As measured, YBiO3 (defective fluorite-type cubic, Fm-3m) has a smallest direct gap of 3.6 eV (film, spectroscopic ellipsometry and optical transmission). At the WC level, a rhombohedral YBiO$_3$(0001) slab (R-3, no. 148) (9.8 Å thin film) shows a calculated minimum direct band gap of 2.408 eV.
According to TM, Ti3Pt3Ge2Si (Imm2) has a calculated minimum direct band gap of 1.142 eV.
According to DFT (LDA), a (001) film of InI2 (about 11 Å thick, with Br for the outermost I) has a calculated minimum direct band gap of 1.803 eV.
At the hybrid DFT (HSE06) level, orthorhombic In$_2$HfO$_5$ (Cmcm, no. 63) shows a calculated minimum direct band gap of 4.200 eV.
Experimentally, bulk SrTiO3 (cubic perovskite, Pm-3m) has a smallest direct gap of 3.75 eV (Γ-Γ). At the HISS level, the (11-20) surface of SrTiO3 (R-3) (8.0 Å film) shows a calculated minimum direct band gap of 6.026 eV.
Experiment gives bulk CdO (Fm-3m) a smallest direct gap of 2.2 eV. At the HSEsol level, a wurtzite CdO(11-20) slab (5.4 Å thin film) shows a calculated minimum direct band gap of 2.075 eV.
According to HSE06+D3, monoclinic Ga$_4$TeS$_3$ (Cm, no. 8) has a calculated minimum direct band gap of 2.116 eV.
According to MS-B86bl, a thenardite-type Cd$_2$SiO$_4$(001) slab (11.8 Å thin film) has a calculated minimum direct band gap of 1.659 eV.